Simulation summary

In experiments on Al0.5Ga0.5N (alloy, P63mc), the electronic permittivity is 4.4 (film, in the basal plane, infrared ellipsometry).
Task: estimate the DFT-PBE result for GaAlN₂ (R3m) (on the lattice of InAlN2).
Answer: lowest ω_opt(Γ) (< 0 if imaginary) 176.5 1/cm, mean electronic dielectric constant ε∞ 6.213 and orientationally averaged refractive index in the long-wavelength limit 2.493

Q: What does vdW-DF-cx give for hcp nickel (spins alternating (0001) planes) (remark: doubtful: it includes the strain energy of another functional's geometry)?
A: The energy with respect to the ferromagnetically initialized state is 52.44 meV per Ni atom.